First-principles data

| Compound | Space group | System | Method | Remark | Result | measured |
|---|---|---|---|---|---|---|
| Mg-Ta-Pt compound Mg2TaPt3 | P4/mmm | - | OFR2 | - | DOS within ~0.2 eV of EF 0.421 states/eV per atom | - |
| Rb2VF4 (rubidium vanadium fluoride) | I4/mmm | Ba_{Rb}, substitution level 1/8 | DFT-HSE06 | doubtful: it includes the strain energy of another functional's geometry | substitutional energy 1.00 eV | - |
| Mg-Au-Ag compound Mg2Au3Ag3 | Immm | - | optB88-vdW | doubtful: it includes the strain energy of another functional's geometry | formation energy per atom -0.29 eV atom⁻¹ | - |
| Ti-Ta-Pt-Al compound TiTaPtAl3 | Amm2 | (010) face, 11.6 Å slab | DFT-r2SCAN | - | mean NN distance 2.705 Å; height difference between the highest and lowest nuclei in the film 9.839 Å; min. internuclear distance 2.621 Å | - |
| Y6AlTe2 (yttrium aluminum telluride) | P-62m | (10-10) face, 7.1 Å slab | DFT-HSE06 | doubtful: it includes the strain energy of another functional's geometry | surface energy per unit area 0.68 J/m^2 | - |
| KGeVCl6 | P312 | - | DFT-PBEsol | - | lowest Γ-point phonon frequency excluding acoustic modes (imaginary reported as negative) 34.20 cm-1 | - |
| Rh-Cu-Al compound RhCu2Al3 | P4/mmm | Ge_{Al} (next to 6 Al, 4 Cu and 4 Rh), substitution level 1/12 | DFT-r2SCAN | - | a 3.033 Å; c-axis lattice parameter 8.568 Å; average bond length at the dopant site (14 nearest neighbors) 2.760 Å; relative change in mean atomic volume 0.642 % | - |
| CuSiO3 | Pmma | Ag_{Cu}, substitution level 1/8 | DFT-HSE06 | not the ground state; doubtful: it includes the strain energy of another functional's geometry | substitutional energy 2.39 eV | - |
| Sn4PtS3Se7 | Cm | free-standing 2D crystal, number of layers: 2 | HISS | - | calculated lowest direct bandgap 1.729 eV; harmonic mean of the directional hole effective masses 0.515 m_0 | - |
| Co-Ag-Cu compound Co3Ag2Cu2 | I4mm | (100) face, 6.6 Å slab | HISS | - | DOS within ~0.2 eV of EF 0.236 states/eV per atom; spin polarization near the Fermi level -12.95 %; largest on-site spin moment 2.007 Bohr magnetons | - |
| ordered Mg0.2Cd0.6Zn0.2Te | R3m | (11-20) face, 9.0 Å slab | DFT-PBEsol | - | surface energy per unit area 0.28 J/m^2 | - |
| CsK3NiO4 | Cm | - | DFT (LDA) | - | magnetization M 0.22 μB/atom | - |
| Ca2Ni | Cmcm | (001) surface, 7.9 Å film | DFT-PBEsol | - | DOS within ~0.2 eV of EF 0.852 states/eV per atom | - |
| Y-Sc-Ag compound YScAg4 | P4/mmm | Zr_{Y}, substitution level 1/4 | DFT-r2SCAN | - | DOS within ~0.4 eV of EF 0.397 states/eV per atom | - |
| AlIn3SbTe3 | Immm | - | DFT-PBEsol | - | calculated electronic band gap 0.00 eV | - |
| YScSe2 (yttrium scandium selenide) | R-3m | Cl_{Se}, substitution level 1/14 | DFT-PBEsol | doubtful | substitutional energy 0.94 eV | - |
| Ga5N2PAs2 | R3m | (11-20) face, 3.6 Å slab | HSEsol | - | calculated electronic band gap 2.78 eV | - |
| K2MnSe2 (potassium manganese selenide) | Ibam | neutral H_{i}, 30-atom simulation cell | GW (G0W0@r2SCAN) | not the ground state | calculated largest Eg near the Fermi energy 2.517 eV; calculated HOMO-LUMO gap 2.517 eV | - |
| ordered Ga0.5Al0.5P0.625As0.375 | Pmm2 | neutral P_{Ga} (site 2 of 4), 32-atom cell, chemical potentials of the pure elements | DFT-r2SCAN | - | ΔEf 2.87 eV | - |
| NbSe2IBr | P-1 | free-standing 2D crystal, layer number N = 1 | HSE06+D3(BJ) | - | calculated electronic band gap 1.99 eV | - |
| LaCrAs2 | R-3m | (11-20) surface, 6.0 Å film | DFT-PBEsol | - | surface energy per unit area 1.20 J/m^2 | - |
| Na2HgBr4 (sodium mercury bromide) | Cmmm | neutral V_{Na}, 28-atom cell, chemical potentials of the pure elements | DFT-r2SCAN | - | ΔEf 4.48 eV | - |
| ZrTiGe (zirconium titanium germanide) | I4/mmm | (001) face, 22.3 Å slab | DFT-r2SCAN | - | surface energy per unit area 1.72 J/m^2 | - |
| Ga2Al3BN6 | R3 | neutral Al-on-B antisite, 48-atom cell | DFT-HSE06 | - | mean outward NN displacement Δr around the defect 0.221 Å; maximum host-atom displacement Δr_max 0.229 Å | - |
| SrPt3Si2 (strontium platinum silicide) | P6_3/mmc | neutral V_{Sr}, 36-atom simulation cell | DFT-r2SCAN | doubtful | DOS within ~0.4 eV of EF 0.414 states/eV per atom | - |
| Ni-Cu compound NiCu3 | P4/mmm | neutral V_{Ni}, 32-atom simulation cell, Ni-rich chemical potentials | BEEF-vdW | doubtful: it includes the strain energy of another functional's geometry | ΔEf 0.96 eV | - |
| Ta2NbSiC4 | P3m1 | - | PET-MAD-S 1.6 (machine-learned potential) | - | V/N 13.2 A^3/atom | - |
| Ti-Ir-Au compound TiIrAu | C2/m | (100) face, 13.1 Å slab | optB88-vdW | - | DOS within ~0.2 eV of EF 0.889 states/eV per atom | - |
| Hf-Ir-Rh-Sn compound HfIrRhSn | I-4m2 | - | MACE-MPA-0 (machine-learned potential) | - | formation energy per atom -0.74 eV atom⁻¹ | - |
| Hf3Te2 | I4/mmm | - | DFT-r2SCAN | - | DOS within ~0.4 eV of EF 0.514 states/eV per atom | - |
| H4NI | P4/nmm | free-standing 2D crystal, number of layers: 2 | HSE06+D3 | - | calculated electronic band gap 5.03 eV | - |
| orthorhombic MgSiN2 | Pna21 | Se substituting for N (site 2 of 2), 3.12% Se | WC | - | calculated largest Eg near the Fermi energy 2.695 eV; calculated HOMO-LUMO gap 0.742 eV | undoped MgSiN2 (wurtzite-type superstructure, orthorhombic, Pna21): band gap 5.6 eV (powder, X-ray absorption and emission spectroscopy) |